Computed values

DFT (PBE) run on AlN₆Sc₅ (C2/m, monoclinic) (remark: doubtful: the gap is so narrow that the bands may be inverted) finished: directional harmonic mean hole mass ⟨1/m_h*⟩⁻¹ = 0.337 m_e
Stillinger-Weber (force field) run on wurtzite CdTe (P6₃mc, hexagonal), +1.5% [11̄00] uniaxial strain, lateral dimensions fixed finished: lowest zone-center optical phonon frequency (negative if imaginary) = 47.30 cm-1
DFT (PBE) run on tetragonal O₃RuSr (I4/mcm, tetragonal) finished: DOS within ~0.2 eV of E_F = 0.431 states/eV per atom, spin polarization ratio near the Fermi energy = -35.11 %, largest single-site spin moment (m_max) = 1.318 μB; vs expt.: O3RuSr (perovskite, Pnma): ordered moment = 1.4 μB (for Ru, neutron diffraction)
GLLB-SC run on CsCu2Br3 (Cmcm), -0.5% uniaxial strain along [010] finished: directional harmonic mean hole mass ⟨1/m_h*⟩⁻¹ = 1.575 m_e
HSE06@PBE run on Ba2PCl (R-3m), +1.5% uniaxial strain along [1-100] finished: theoretical smallest valence-to-conduction band gap at the same k-point = 1.674 eV
GW (G₀W₀@PBEsol) run on alpha-GeSe (Pnma) finished: theoretical smallest valence-to-conduction band gap at the same k-point = 1.177 eV; vs expt.: smallest direct gap = 1.21 eV (orthorhombic layered, 300 K, photoreflectance)
DFT (PBEsol) run on N₂RuW (P4/mmm, tetragonal) finished: DOS within ~0.2 eV of E_F = 0.770 states/eV per atom, ⟨v_F⟩ = 3.842 10⁵ m/s
DFT (PBEsol) run on Li₄O₈SeTe (Amm2, orthorhombic), -3% isotropic strain within the (001) plane finished: strain energy = 6.053 meV atom⁻¹, half-trace of the in-plane stress tensor (compression negative) = -2.660 GPa
DFT (PBE) run on Al₅GaP₆ (P31m, trigonal), +0.8% isotropic strain within the (0001) plane finished: lowest zone-center optical phonon frequency (negative if imaginary) = 98.32 cm-1
PET-OMat-S (machine-learned potential) run on Sb₂Zn₃ (Pn3̄m, cubic) finished: cell volume per atom = 26.3 A^3/atom
DFT (PBE) run on CoLiNaO₄Ti (Cm, monoclinic), strained +1.5% in shear between [001] and [010] finished: largest single-site spin moment (m_max) = 2.540 μB, strain energy = -0.309 meV atom⁻¹, shear stress = 0.650 GPa
DFT (PBEsol) run on perovskite GeMgO₃ (Pnma, orthorhombic), uniaxial strain ε = -3% along [001] (remark: doubtful) finished: directional harmonic mean hole mass ⟨1/m_h*⟩⁻¹ = 2.946 m_e
PET-MAD-S 1.6 (machine-learned potential) run on AuMg₂Sn (F4̄3m, cubic) finished: E_f = -0.11 eV per atom
r2SCAN meta-GGA run on HfO₈TiZr₂ (Cmm2, orthorhombic), -1.5% isotropic strain within the (001) plane finished: largest O–ligand distance in the first coordination shell = 2.117 Å, out-of-plane strain normal to (001) = 1.027 %
DFT (PBEsol) run on Zr3SiO8 (P2/m) finished: cell volume per atom = 11.5 A^3/atom
SevenNet-l3i5 (machine-learned potential) run on CdMgO₈W₂ (P2, monoclinic) finished: cell volume per atom = 12.4 A^3/atom